First-principles data

Calculations on the I_Te defect (site 3 of 3) in ordered MoS0.75Se0.5Te0.75 (space group Cm, No. 8) (sublattice concentration 1/6) with r2SCAN+rVV10 yield a calculated maximum gap around the Fermi energy of 0.599 eV and a calculated energy gap between occupied and unoccupied states of 0.000 eV.
With LDA, we obtain for the Pb_Sn defect in t-BaSnF4 (sublattice concentration 1/4) a calculated maximum gap around the Fermi energy of 3.136 eV and a calculated energy gap between occupied and unoccupied states of 3.136 eV.
With HSE06@PBE, we obtain for ordered Sn0.5Si0.5C (space group I-42d, No. 122) a calculated maximum gap around the Fermi energy of 2.087 eV and a calculated energy gap between occupied and unoccupied states of 2.087 eV.
Calculations on the Se_i[0] defect in sodium bismuth selenide NaBiSe2 (space group R3m, No. 160) (calculated in a cell of 32 atoms) with PBEsol yield a calculated maximum gap around the Fermi energy of 0.236 eV and a calculated energy gap between occupied and unoccupied states of 0.236 eV.
Calculations on ordered Cd0.5Hg0.5S (space group P3m1, No. 156) with B3LYP yield a calculated maximum gap around the Fermi energy of 1.646 eV and a calculated energy gap between occupied and unoccupied states of 1.646 eV.
With HSE06+D3(BJ), we obtain for the P_S defect (site 1 of 3) in ordered CdS0.5Se0.5 (space group P1, No. 1) (sublattice concentration 1/6) a calculated maximum gap around the Fermi energy of 1.570 eV and a calculated energy gap between occupied and unoccupied states of 0.000 eV.
With PBE+D3(BJ), we obtain for N substituting for S (next to 3 Bi) in BiSb3S2Te4 (space group Cm) (1 in 6) a calculated maximum gap around the Fermi energy of 0.562 eV and a calculated energy gap between occupied and unoccupied states of 0.000 eV.
With TPSS, we obtain for Bi substituting for Si (site 2 of 2) in GeSi2N4 (space group P21/m) (1 in 8) a calculated maximum gap around the Fermi energy of 1.093 eV and a calculated energy gap between occupied and unoccupied states of 0.000 eV.
Calculations on the Vac_In[0] defect (site 1 of 2) in ordered InGa0.5Al0.5O3 (space group R3, No. 146) (calculated in a cell of 40 atoms) with PBE+D3 yield a calculated maximum gap around the Fermi energy of 2.119 eV and a calculated energy gap between occupied and unoccupied states of 0.000 eV.
Calculations on the Si_Ge[0] defect (site 5 of 5) in ordered Ge0.875Si0.125 (space group C2/m, No. 12) (calculated in a cell of 32 atoms) with HSE06@PBE yield a calculated maximum gap around the Fermi energy of 0.765 eV and a calculated energy gap between occupied and unoccupied states of 0.765 eV.
With PBEsol, we obtain for the S_N defect (site 4 of 5) in Al3Ga3PN5 (space group P1, No. 1) (x_S = 6.67%) a calculated maximum gap around the Fermi energy of 1.533 eV and a calculated energy gap between occupied and unoccupied states of 0.000 eV.
Calculations on the Vac_N[0] defect (site 4 of 8) in ordered Si0.5Ge2.5N4 (space group Pm, No. 6) (calculated in a cell of 28 atoms) with PBE+D3(BJ) (remark: doubtful) yield a calculated maximum gap around the Fermi energy of 0.458 eV.
With HSE06@PBE, we obtain for ordered Mg0.5Hg0.5Se (space group R3m, No. 160) a calculated maximum gap around the Fermi energy of 1.189 eV and a calculated energy gap between occupied and unoccupied states of 1.189 eV.
With PBE, we obtain for the Vac_N[0] defect (site 6 of 6) in indium gallium nitride In5GaN6 (space group P3m1, No. 156) (calculated in a cell of 36 atoms) a calculated maximum gap around the Fermi energy of 0.269 eV and a calculated energy gap between occupied and unoccupied states of 0.000 eV.
Calculations on the In_Ga defect in gallium aluminum arsenide Ga2AlAs3 (space group Imm2, No. 44) (sublattice concentration 1/10) with PBE0@PBE yield a calculated maximum gap around the Fermi energy of 2.191 eV and a calculated energy gap between occupied and unoccupied states of 2.191 eV.
With PBE+D3(BJ), we obtain for ZrSnS3Se (space group P3m1, No. 156) a calculated maximum gap around the Fermi energy of 0.453 eV and a calculated energy gap between occupied and unoccupied states of 0.453 eV.
With HSE06, we obtain for the Bi_W defect (next to 3 S and 3 Se) in ordered WS0.5Se1.5 (space group P3m1, No. 156) (sublattice concentration 1/8) a calculated maximum gap around the Fermi energy of 0.303 eV, a calculated energy gap between occupied and unoccupied states of 0.000 eV, a M_tot per cell of 1 μ_B and a maximum spin magnetic moment on a single atom of 0.255 μ_B.
With r2SCAN, we obtain for an atomically thin sheet of Sb2Se2Te (with -1.5% equibiaxial strain applied in the sheet plane) a calculated maximum gap around the Fermi energy of 1.023 eV and a calculated energy gap between occupied and unoccupied states of 1.023 eV.
With PBE0@PBE, we obtain for GeSiN2O (space group Cm, No. 8) a calculated maximum gap around the Fermi energy of 5.748 eV and a calculated energy gap between occupied and unoccupied states of 5.748 eV.
Calculations on a neutral S vacancy (site 2 of 3) in 6H-ZnS (space group P63mc) (36-atom cell) with HSE06@PBE yield a calculated maximum gap around the Fermi energy of 2.943 eV and a calculated energy gap between occupied and unoccupied states of 2.943 eV. In the lab, undoped ZnS (6H, P63mc) shows a band gap of 3.84 eV.
With WC, we obtain for SbTiNbO6 (space group P-1, No. 2) a calculated maximum gap around the Fermi energy of 2.284 eV and a calculated energy gap between occupied and unoccupied states of 2.284 eV.
Calculations on wurtzite BN with PBE yield a calculated maximum gap around the Fermi energy of 5.215 eV and a calculated energy gap between occupied and unoccupied states of 5.215 eV. Experimentally, BN (phase not stated) has a band gap of 6.4 eV (300 K, indirect).
Calculations on the Sr_Ba defect in perovskite BaSnO3 (sublattice concentration 1/7) with HSE06@PBE yield a calculated maximum gap around the Fermi energy of 2.687 eV and a calculated energy gap between occupied and unoccupied states of 2.687 eV. When undoped BaSnO3 (cubic perovskite, Pm-3m) is measured, the band gap is 2.99 eV (single crystal, 300 K, optical absorption).
Calculations on a neutral O interstitial in 2H-MoTe2 (space group P63/mmc) (24-atom cell) with HSE06@PBE yield a calculated maximum gap around the Fermi energy of 0.873 eV and a calculated energy gap between occupied and unoccupied states of 0.873 eV. In the lab, undoped MoTe2 (2H, P63/mmc) shows a band gap of 1.0 eV (bulk, indirect).
Calculations on the Se_As defect in cadmium arsenide CdAs2 (space group I4122, No. 98) (sublattice concentration 1/16) with r2SCAN yield a calculated maximum gap around the Fermi energy of 0.475 eV and a calculated energy gap between occupied and unoccupied states of 0.000 eV. When undoped CdAs2 (tetragonal, I4122) is measured, the band gap is 1.0 eV.
With r2SCAN+D3(BJ), we obtain for the Cl_S defect in MoSSe (space group R3m, No. 160) (with 11.1% chlorine and -3% equibiaxial strain parallel to (0001) in the ordered crystal's frame) a calculated maximum gap around the Fermi energy of 1.067 eV and a calculated energy gap between occupied and unoccupied states of 0.000 eV. When MoSSe (P3m1) is measured, the optical gap is 1.78 eV (film, 1 layer, 0 K, photoluminescence of the neutral exciton).
Calculations on SiO2 (space group Pna21, No. 33) with r2SCAN yield a calculated maximum gap around the Fermi energy of 6.316 eV and a calculated energy gap between occupied and unoccupied states of 6.316 eV. When SiO2 (hexagonal, P3121) is measured, the band gap is 8.9 eV (direct).
With HSE06, we obtain for MgZn4S5 (space group R3m) a calculated maximum gap around the Fermi energy of 3.487 eV and a calculated energy gap between occupied and unoccupied states of 3.487 eV.
With PBEsol+D3, we obtain for the Bi_Cd defect in ordered Mg0.5Cd0.25Zn0.25O (space group Amm2, No. 38) (sublattice concentration 1/4) a calculated maximum gap around the Fermi energy of 1.751 eV and a calculated energy gap between occupied and unoccupied states of 0.000 eV.
With HSEsol, we obtain for the Vac_Ge[0] defect in ordered Ge1.5Si1.5N4 (space group R3, No. 146) (calculated in a cell of 28 atoms) a calculated maximum gap around the Fermi energy of 2.213 eV, a calculated energy gap between occupied and unoccupied states of 1.259 eV, a M_tot per cell of 4 μ_B and a maximum spin magnetic moment on a single atom of 0.577 μ_B.
With PBE+D3(BJ), we obtain for the Br_i[0] defect in vacancy-ordered double perovskite Rb2TeBr6 (calculated in a cell of 36 atoms) a calculated maximum gap around the Fermi energy of 0.352 eV and a calculated energy gap between occupied and unoccupied states of 0.000 eV. In the lab, undoped Rb2TeBr6 (Fm-3m) shows an optical gap of 2.07 eV (powder, UV-visible absorption edge).
Calculations on a neutral Se vacancy (next to 3 Ga) in InGaSSe (space group P3m1) (32-atom cell) with PBE0@PBE yield a calculated maximum gap around the Fermi energy of 1.405 eV and a calculated energy gap between occupied and unoccupied states of 1.405 eV.